DFT results

At the HSE06 level, InCl3 (indium(III) chloride) (No. 12) shows a lattice parameter along the a axis of 6.519 angstrom, a lattice parameter b of 11.286 angstrom, a lattice constant c of 7.255 angstrom and a beta of 107.26 °. As measured, InCl3 (C2/m) has a = 6.415, b = 11.09, c = 6.292 Å (229.99 K, X-ray diffraction, on the paper's own axes). At the r²SCAN level, SnGeS3 (P21/c) shows an atomisation energy per atom of 3.65 eV atom⁻¹. At the LDA level, spinel cobalt(II,III) oxide shows a shear modulus of a randomly oriented polycrystal of 83.7 GPa, an isotropic Young's modulus of 226 GPa, a polycrystalline Poisson's ratio ν of 0.352, an elastic stiffness c11 of 367 GPa, an elastic stiffness c12 of 199 GPa and an elastic stiffness c13 of 199 GPa. Experiment gives Co3O4 (Fd-3m) a shear modulus of 83.7 GPa (polycrystal, 295 K, resonant ultrasound spectroscopy), a Young's modulus of 219 GPa (polycrystal, 295 K, resonant ultrasound spectroscopy) and a Poisson's ratio of 0.308 (polycrystal, 295 K, resonant ultrasound spectroscopy). According to PBE+U, spinel CdCr2O4 (Fd-3m) has a calculated band gap E_g of 2.20 eV. According to r2SCAN+rVV10, MnPS3 (manganese phosphorus trisulfide) (No. 12) has an atomisation energy per atom of 3.92 eV atom⁻¹. According to PET-OMATPES (a learned potential that was trained on r2SCAN), at its own relaxed structure and not DFT's, L12 Pd3Sn has a volume of 16.1 Å^3/atom. Measurements on it find a volume of 15.61 Å³/atom (diffraction). At the RPBE level, MgTe2O5 (Pbcn) shows a calculated direct gap E_g^dir of 2.50 eV. At the B3LYP level, L21 Ru2VGe shows a calculated direct gap E_g^dir of 1.10 eV. At the PBE+D3 level, tetragonal barium molybdate shows a volume of 16.8 Å^3/atom. Experimentally, it has a volume of 16.67 Å³/atom (298 K, diffraction). According to revPBE, Gd2CuO4 (gadolinium cuprate) (No. 139) (remark: in its own antiferromagnetic order) has a magnetic moment of 0.00 μB/atom. According to r2SCAN+rVV10, Pb2MnO4 (No. 114) has a volume of 14.8 Å^3/atom. Experiment gives it a volume of 14.98 Å³/atom (diffraction). According to PBE, HfRh (Pm-3m) has a ΔE_f of -0.82 eV atom⁻¹. As measured, it has a formation enthalpy of -191.6 kJ/mol (experimental value quoted from Topor and Kleppa). According to PBE+D3, γ′-trinickel aluminide (No. 221) has a shear modulus of a randomly oriented polycrystal of 97.8 GPa, an isotropic Young's modulus of 252 GPa, a polycrystalline Poisson's ratio ν of 0.290, an elastic stiffness c11 of 270 GPa, an elastic stiffness c12 of 165 GPa and an elastic stiffness c13 of 165 GPa. Experimentally, it has a shear modulus of 77.8 GPa (L1_2), a Young's modulus of 203.1 GPa (L1_2), a Poisson's ratio of 0.305 (cubic L12, ceramic, 300 K), a C11 of 230 GPa and a C12 of 148 GPa (γ'). According to OFR2, hexagonal niobium disilicide has a volume of 14.5 Å^3/atom. In experiments on it, the volume is 14.60 Å³/atom (diffraction). At the r²SCAN level, Na2Ti2Sb2O (No. 139) shows a lattice constant c of 16.461 angstrom. In the lab, Na2Ti2Sb2O (I4/mmm) shows a = 4.144, c = 16.561 Å. At the optB86b-vdW level, Ba3Ta2Se9 (P21/c) shows a volume of 28.1 Å^3/atom. As measured, it has a volume of 28.37 Å³/atom (273 K, diffraction).